Simulation summary

- Mg2TiO4 (P4322): r2SCAN total magnetic moment per atom 0.00 Bohr magnetons per atom
- Hf2MoIr (Fm-3m): r2SCAN ρ 15.34 g/cc, energy relative to competing phases 12 meV/atom, cohesive energy per atom 7.01 eV atom⁻¹, Fermi-level density of states 0.85 per eV per atom
- Hf6O (R-3): r2SCAN total magnetic moment per atom 0.00 Bohr magnetons per atom
- zinc-blende cadmium selenide: HSE06+D3 V/N 27.7 Å^3/atom [experimental value: CdSe (P63mc): volume 28.05 Å³/atom (diffraction)]